Computed values

Task: estimate the r2SCAN+rVV10 result for roubaultite (Cu2U3O8(CO3)2(OH)2·4H2O).
Answer: volume per atom 11.1 Å³/atom
In the lab, it shows a volume of 11.38 Å³/atom (diffraction).

Task: estimate the DFT-r2SCAN result for Sr2Au3GaSn4 (P-4m2).
Answer: volume per atom 25.1 Å³/atom

Q: What does DFT-r2SCAN give for MnGeOS (P4/nmm)?
A: The volume per atom is 16.4 Å³/atom.

Q: What does r2SCAN+rVV10 give for BaSn2Bi (#8)?
A: The volume per atom is 32.4 Å³/atom.